Simulation summary

Calculations on trigonal V4Sn2CN [P-3m1] with r²SCAN yield a V/N of 14 A^3/atom. With r²SCAN, we obtain for orthorhombic YNbPt2Sn2 [Pmn21] a V/N of 22 A^3/atom. Calculations on tetragonal Cs2Cu2TiSe4 [P42/mcm] with r2SCAN+rVV10 yield a V/N of 27 A^3/atom. Experiment gives it a volume of 27.08 Å³/atom (153 K, diffraction). With r2SCAN+rVV10, we obtain for trigonal BaInPbH [P3m1] a V/N of 27 A^3/atom. Calculations on tetragonal LaScMg6 [P4/mmm] with r²SCAN yield a V/N of 26 A^3/atom. With r²SCAN, we obtain for La2In8Al [P4/mmm] a V/N of 27 A^3/atom. With r²SCAN, we obtain for SrTcPH [P4/nmm] a V/N of 17 A^3/atom. With r²SCAN, we obtain for tetragonal Sr4CaSi3 [I4/mcm] a V/N of 31 A^3/atom. With r2SCAN+U, we obtain for triclinic Mo13O33 [P1] a V/N of 13 A^3/atom. With r²SCAN, we obtain for tetragonal Zr2Cu2Ga [P4/mbm] a V/N of 17 A^3/atom. Calculations on monoclinic Sr2MnSnCl8 [P2/m] with r2SCAN+U+rVV10 yield a V/N of 29 A^3/atom. With r2SCAN+rVV10, we obtain for rhombohedral AcBrClF [R3m] a V/N of 27 A^3/atom. With r²SCAN, we obtain for tetragonal Ag4SnF10 [I4/m] a V/N of 13 A^3/atom. With r²SCAN, we obtain for Nb3NiAl3Ge2 [P-62m] a V/N of 15 A^3/atom. Calculations on tetragonal MgCuAu2 [P4/mmm] with r²SCAN yield a V/N of 16 A^3/atom. Calculations on ScRuIrSi2 [I-4m2] with r²SCAN yield a V/N of 16 A^3/atom. Calculations on Rb6RuF12 [R-3] with r²SCAN yield a V/N of 24 A^3/atom. Calculations on orthorhombic RbSr2USe5 [Immm] with r2SCAN+rVV10 yield a V/N of 33 A^3/atom. With r²SCAN, we obtain for monoclinic AcGaTiO5 [C2/c] a V/N of 13 A^3/atom. Calculations on hexagonal LaSc2Cu9 [P63/mmc] with r²SCAN yield a V/N of 15 A^3/atom. Calculations on trigonal Sr9Sb3N2 [P-3m1] with r2SCAN+rVV10 yield a V/N of 30 A^3/atom. With r²SCAN, we obtain for tetragonal Ni3CuZn2 [P4/mmm] a V/N of 11 A^3/atom. Calculations on tetragonal RhHf2N2 [I4/mmm] with r²SCAN yield a V/N of 12 A^3/atom. Calculations on orthorhombic Ca3Ru [Pnma] with r²SCAN yield a V/N of 29 A^3/atom. Calculations on orthorhombic RbMgGaF6 [Imma] with r²SCAN yield a V/N of 15 A^3/atom. Calculations on monoclinic Y6AlTe5 [C2/m] with r2SCAN+rVV10 yield a V/N of 29 A^3/atom. With r²SCAN, we obtain for PdAu5Sn8 [I-4] a V/N of 23 A^3/atom. With r²SCAN, we obtain for YMgNi4Sn2 [R-3m] a V/N of 16 A^3/atom. With r²SCAN, we obtain for orthorhombic Y2NiIrZn [Imm2] a V/N of 19 A^3/atom. With r2SCAN+rVV10, we obtain for C12H16B2Mg [P21/c] a V/N of 9 A^3/atom. With r2SCAN+rVV10, we obtain for monoclinic C12H15ClO3S [C2] a V/N of 10 A^3/atom. Calculations on monoclinic Y6Si2AsSe3 [C2/m] with r²SCAN yield a V/N of 25 A^3/atom.